Computed values

[EV93] VFe3 (space group Pm-3m) (remark: doubtful): magnetization M = 1.19 μB/atom
[DFT (r2SCAN)] Mo1 N2 (space group P6̄m2, no. 187) (remark: doubtful): low-frequency dielectric constant = 14.9
[vdW-DF2] As1 Ca1 Pt1 (space group P6̄m2, no. 187): mean density of states in a window of roughly ±0.2 eV centred on EF = 0.520 states/eV per atom, isotropically averaged Drude plasma energy = 4.467 eV, ħω_p,ab = 4.952 eV, ωp ∥ c = 3.288 eV, direction-averaged ρλ = 15.29 10⁻¹⁶ Ω m², ab-plane ρ × λ = 13.53 10⁻¹⁶ Ω m²
[OFR2] Ba1 Nb1 O6 Sr1 Ti1 (space group F4̄3m, no. 216): mean density of states in a window of roughly ±0.2 eV centred on EF = 0.214 states/eV per atom
[DFT (r2SCAN)] Co2 Y1 Zn3 (space group Cmmm, no. 65): lowest zone-center optical phonon frequency (negative if imaginary) = 28.08 cm⁻¹
[DFT-PBEsol] CaSc2O4 (space group P21/m): electron effective mass m* = 1.26 m_e
[DFT (r2SCAN)] Ta2Ti3N5 (space group P-6m2): formation enthalpy = -1.51 eV per atom
[PBEsol+D3] Cd2 In2 S8 Zn3 (space group F222, no. 22) (remark: doubtful: it includes the strain energy of another functional's geometry): Zn₅In₂S₈–Cd₅In₂S₈ mixing energy (I4̄m2 endmembers as reference) = 6.415 meV atom⁻¹
[DFT (r2SCAN)] Nb2 W5 (space group R3̄m, no. 166), +1% isotropic strain within the (0001) plane (remark: without LO-TO splitting): highest phonon wavenumber at q = 0 (without LO–TO splitting) = 244 cm⁻¹
[TASK] Hg1 In4 P4 S1 (space group R3m, no. 160): direction-averaged hole mass mh (harmonic mean) = 0.234 m_e
[DFT-PBEsol] Al4NP2As (space group P-4m2) (remark: doubtful): mean electronic dielectric constant ε∞ = 9.104, isotropic average of the lattice thermal conductivity tensor at 300 K = 19.61 W m⁻¹ K⁻¹, κL perpendicular to c at 300 K = 23.29 W m⁻¹ K⁻¹, κL along the c axis at 300 K = 12.26 W m⁻¹ K⁻¹, direction-averaged lattice contribution to the thermal conductivity at 300 K with every element isotopically pure = 19.61 W m⁻¹ K⁻¹, polarization-averaged long-wavelength refractive index = 3.017
[hybrid DFT (HSE06)] I2 Sn1 (space group C2/m, no. 12): computed lowest direct bandgap = 2.386 eV; vs lab value: I2 Sn1 (layered 2H-PbI2 type (1T) monolayer, P-3m1): band gap 2.9 eV (monolayer, film, scanning tunnelling spectroscopy)
[DFT (r2SCAN)] Al1 Ga1 N2 Y6 (space group Fm3̄m, no. 225): average volume per atom = 21.5 Å³/atom
[DFT (r2SCAN)] Hf1 Ni1 Si4 (space group R3̄m, no. 166) (remark: doubtful: the average over energy may be far from the value at the Fermi level itself, and can even change the other way): mean density of states in a window of roughly ±0.2 eV centred on EF = 0.315 states/eV per atom
[DFT (r2SCAN)] Ag1 Hf1 Zr1 (space group P4/nmm, no. 129): ρ_calc = 10.01 g/cm3, nearest-neighbor distance averaged over all atoms = 3.023 Å, lattice parameter a = 3.138 Å, c-axis lattice parameter = 12.72 Å, mean Hf-site bond distance (CN = 14) = 3.321 Å
[Stillinger-Weber (force field)] Se1 Te5 Zn6 (space group P3m1, no. 156): c44 = 21.95 GPa, Poisson's ratio νH in the Hill approximation = 0.325, polycrystalline longitudinal sound velocity = 4.008 km/s, S-wave velocity of the polycrystalline material = 2.043 km/s, Debye characteristic temperature from elastic data = 226.1 K
[hybrid DFT (HSE06)] Al2 Nb1 Rh3 (space group P4/mmm, no. 123): B0 = 231 GPa
[PET-OMAD-S (machine-learned potential)] AlB4N5 (space group I-4m2): modulus of rigidity (Hill average) = 234.2 GPa, aggregate Young's modulus Y (VRH) = 563.2 GPa, c11 = 715.2 GPa, c12 = 46.83 GPa, c13 = 171.4 GPa, c33 = 633.0 GPa
[r2SCAN+D3(BJ)-ATM] F6 Li1 Sb1 (space group Fm3̄m, no. 225) (remark: without LO-TO splitting): highest phonon wavenumber at q = 0 (without LO–TO splitting) = 670 cm⁻¹
[PET-OMat-S (machine-learned potential)] Hg2Ge2P3As (space group C2): average volume per atom = 24.0 Å³/atom
[DFT-PBEsol] Ag2 Ba1 Se4 Si1 (space group I4̄2m, no. 121), under biaxial strain of +1.5% in the (001) plane, other dimensions fixed (remark: doubtful: the gap is so narrow that the bands may be crossed or inverted): computed lowest direct bandgap = 0.919 eV
[Stillinger-Weber (force field)] Hg1 S1 Se1 Zn1 (space group Cc, no. 9), under uniaxial strain of -1.2% in the [010] direction (remark: without LO-TO splitting): highest phonon wavenumber at q = 0 (without LO–TO splitting) = 433 cm⁻¹
[DFT-PBEsol] Pb2SnS3 (space group P21/m): lowest zone-center optical phonon frequency (negative if imaginary) = 41.66 cm⁻¹
[DFT-PBEsol] Cu4 Hg1 (space group I4/m, no. 87), under uniaxial strain of +2% in the [110] direction: lowest zone-center optical phonon frequency (negative if imaginary) = 105.6 cm⁻¹